PBEsol run on orthorhombic ordered AlP0.75As0.25 (Amm2) finished: V/N = 21.1 Å³ per atom
LDA run on hexagonal-diamond Ge finished: V/N = 21.8 Å³ per atom [measured: Ge (Fd-3m): volume 22.63 Å³/atom (298 K, diffraction)]
PBEsol run on tetragonal As2 Ni4 Zr1 (P42/mnm) finished: V/N = 13.0 Å³ per atom
BLYP run on double perovskite Ba2MgWO6 finished: V/N = 14.3 Å³ per atom [measured: volume 13.32 Å³/atom (diffraction)]
PBE run on orthorhombic Ag (Cmcm) finished: V/N = 17.9 Å³ per atom [measured: Ag (Fm-3m): volume 17.06 Å³/atom (diffraction)]
PBEsol run on trigonal Cl1 I1 La10 Sn6 (P-31m) finished: V/N = 30.5 Å³ per atom
r2SCAN run on orthorhombic O4 Ta1 V1 (F222) finished: V/N = 12.2 Å³ per atom
PBE run on Sc6AlInN8 (Pm) finished: V/N = 11.4 Å³ per atom